Simulation summary

In experiments on CaSeO4 (I41/a), the density is 3.93 g/cm³ (tetragonal). r²SCAN+rVV10 gives scheelite-type CaSeO4 a density of 4.15 g/cm³, an energy above competing phases of -124 meV/atom and a cohesive energy of 4.60 eV/atom.

r²SCAN gives AcUO4 (No. 12) a mean surface energy of the equilibrium shape of 0.67 J/m², a share of the equilibrium shape on its main form of face of 67 %, a flatness of the equilibrium shape of 1.06, an elongation of the equilibrium shape of 1.71, a sphericity of the equilibrium shape of 0.79 and a formation energy of a 5 nm particle of -3.612 eV per atom.

PBE gives KNi4Se2 (No. 65) a largest atomic moment of 0.47 μB, a magnetisation of 0.00 T, a size of the spin polarisation at Fermi level of 0.0 % and a lead of parallel spins over the best other order of 0.0 meV per magnetic atom.

r²SCAN+rVV10 gives half-Heusler HfPdSn(100) (No. 216) a surface energy of 2.0 J/m².

r²SCAN predicts that SrEuO2 (No. 166) has a density of 6.77 g/cm³, an energy above competing phases of 20 meV/atom, a cohesive energy of 5.40 eV/atom and a states at Fermi level of 0.35 per eV per atom.

HSE (33% exact exchange) with charged-cell correction predicts that ZnO, doped with 10^18.3 cm⁻³ Li, grown at 1300 °C with anion share 1 has an acceptor level of 0.499 eV.

r²SCAN predicts that Pd3Ga4 (Im-3m) has a density of 8.86 g/cm³, a cohesive energy of 3.83 eV/atom and a states at Fermi level of 0.374 per eV per atom.

As measured, CuSe (P63/mmc) has a cohesive energy of 603 kJ/mol (heats of formation). As measured, CuSe (klockmannite (α), P63/mmc) has a density of 5.99 g/cm³. PBE gives CuSe (No. 164) a density of 5.51 g/cm³, a cohesive energy of 3.16 eV/atom and a states at Fermi level of 0.80 per eV per atom.

PBE gives the (11-21) surface of ThAu2 (P6/mmm) a surface energy of 1.2 J/m².

PBE segregation energy in McLean's isotherm gives 200 nm grain size Cu–0.15% Zr with Σ5(310) CSL boundaries a solute left in the grains of 0.093 at%.

PBE predicts that NaPd (No. 221) has a net magnetic moment of 0.0 μB per atom.

In experiments on PtBi2 (Pa-3), the volume is 25.08 Å³/atom (diffraction). r²SCAN gives PtBi2 (No. 164) a volume of 28 Å³ per atom.

HSE06 gives In4TiGe3O14 (P21/m) a calculated band gap of 3.3 eV.

PET-MAD, on structures that it relaxed and DFT didn't predicts that Mn3GaC(100) (No. 221) (remark: on the Mn2C side of (100), nearest to Mn) has a barrier to splitting adsorbed H2 by a learned potential, which relaxed the structures of 0.04 eV, a transition-state energy for splitting H2 by a learned potential, which relaxed the structures of -0.32 eV and an energy of H2's fragments side by side by a learned potential, which relaxed the structures of -1.14 eV.

PBE gives H2N–Si–CH2–Si(NH)–OH dimers at +1.5% strain a strain and crowding energy of 1.22 eV per dimer.

r²SCAN+rVV10 gives YZrGe (No. 139) a density of 6.15 g/cm³, an energy above competing phases of 29 meV/atom, a cohesive energy of 5.60 eV/atom and a states at Fermi level of 0.83 per eV per atom.